DFT results

ordered BaSe₀.₅Te₀.₅ [R3̄m] | HSE06 | lattice constant a 4.825 Å | cell length c 23.73 Å | ρ 5.010 g/cm3 | average nearest-neighbour interatomic distance 3.384 Å | shortest distance between barium and a neighbouring atom 3.351 Å
V2H [C222] | r²SCAN | ρ 5.879 g/cm3 | average nearest-neighbour interatomic distance 1.775 Å | lattice constant a 3.070 Å | unit-cell parameter b 4.351 Å | cell length c 4.352 Å | mean bond length between the V site and its 2 nearest neighbours 1.775 Å
Zn₂Co₃V [P4/mmm] | r²SCAN | D(E) averaged from about 0.2 eV below to about 0.2 eV above EF 0.508 states/eV per atom
NbCuO₃ [C2/m], ε_biax = +2.4% in the (001) plane, all other strains zero | r²SCAN (remark: doubtful) | average high-frequency dielectric constant 5.702 | directionally averaged long-wavelength refractive index 2.388
BeZn3Se3Te [Pmm2] | PBEsol | average volume per atom 22 Å³ per atom
ordered W₀.₅Mo₀.₅O₃ [R3m], -1% uniaxial strain parallel to [0001] | PBEsol (remark: without LO-TO splitting) | highest optical phonon frequency at Γ 1044 cm-1
SnSrBaO₄ [Cmcm] | HSE06 | computed Eg 4.5 eV
AlGa₃N₃Sb [Amm2] | WC | D(E) averaged from about 0.2 eV below to about 0.2 eV above EF 0.156 states/eV per atom
zinc carbodiimide [R3̄m], ε_biax = -2.4% in the (112̄0) plane, all other strains zero | HSE06 | computed Eg 3.4 eV; vs observed: unstrained ZnCN2 (I-42d): band gap = 4.32 eV (indirect gap)
AgCuBa₂O₈ [P1] | LC-ωPBE | computed Eg 7.8 eV
Al₄NiLaGe₂ [R3̄m], (0001) in-plane biaxial strain of +1% | r²SCAN | lattice constant a 4.163 Å | cell length c 31.60 Å | ρ 4.733 g/cm3 | average nearest-neighbour interatomic distance 2.548 Å | minimum distance from Ge to its nearest neighbors 2.591 Å | longest center-to-vertex distance in the Ge coordination polyhedron 3.077 Å
HfMgN₂ [R3̄m], -0.5% uniaxial strain parallel to [0001] | PBEsol | average volume per atom 11 Å³ per atom
Cu2CrAlO4 [C2/m] | HSEsol | maximum spin magnetic moment on a single atom 2.828 μ_B
LaKFr₂I₆ [Fm3̄m] | SG4 | computed Eg 3.5 eV
GaTi₃ [Pm3̄m] | revTPSS | average volume per atom 16 Å³ per atom; vs observed: GaTi3 (P63/mmc): volume = 16.54 Å³/atom (diffraction)
Pt₃Ti₅ [Cmmm] | r²SCAN | average volume per atom 16 Å³ per atom
YNaAs₂O₇ [C2] | r²SCAN (remark: without LO-TO splitting) | highest optical phonon frequency at Γ 913 cm-1
Mo₄N₃ [I4/mmm] | PBEsol | average volume per atom 11 Å³ per atom
ordered MgS₀.₅Se₀.₂₅Te₀.₂₅ [C2/m] | HSE06 (remark: doubtful) | harmonic mean of the directional hole effective masses 0.353 m0
Ta4Nb3 [P6/mmm], -1.2% biaxial strain in the (0001) plane | HSE06 (remark: without LO-TO splitting) | highest optical phonon frequency at Γ 335 cm-1
Li2SiO3 [Cmc21] | PET-MAD-S 1.6 (machine-learned potential) | average volume per atom 10 Å³ per atom; vs observed: volume = 9.83 Å³/atom (298 K, diffraction)
TaAl₂C₃ [P3̄m1] | r²SCAN | average volume per atom 10 Å³ per atom
ordered RbAgSe₀.₅Te₀.₅ [P6̄m2], ε_biax = -3% in the (101̄0) plane, all other strains zero | vdW-DF3-opt2 | lowest Γ-point phonon frequency excluding acoustic modes (imaginary reported as negative) 42.45 cm-1
ZrLaSi [P4/nmm] | r²SCAN | ρλ along the c-axis 26.46 10⁻¹⁶ Ω m²
CoSc₂Mg₂ [I4/mmm] | PBEsol+SOC | computed Eg 0.0 eV
SnBa₂F₈ [C2/m] | r²SCAN+D3(BJ)-ATM | me* 0.75 m0
cobalt digermanide [Cmce], (001) in-plane biaxial strain of +1.5% | PET-OMat-S (machine-learned potential) (remark: without LO-TO splitting) | highest optical phonon frequency at Γ 262 cm-1
fluorite-type strontium dichloride, -1.6% uniaxial strain parallel to [110] | r²SCAN+D3(BJ) (remark: without LO-TO splitting) | highest optical phonon frequency at Γ 192 cm-1
SnPbSe₂ [R3m] | PBEsol (remark: without LO-TO splitting) | highest optical phonon frequency at Γ 153 cm-1
Ti₂Hf₂N₃ [Imm2] | PBEsol (remark: without LO-TO splitting) | highest optical phonon frequency at Γ 642 cm-1
Al₂Ru₃Ta [Cmmm] | r²SCAN | average volume per atom 14 Å³ per atom
Al₃PtWTi [Amm2], -3% [010] uniaxial strain, lateral dimensions fixed | HSE06 | computed Eg 0.0 eV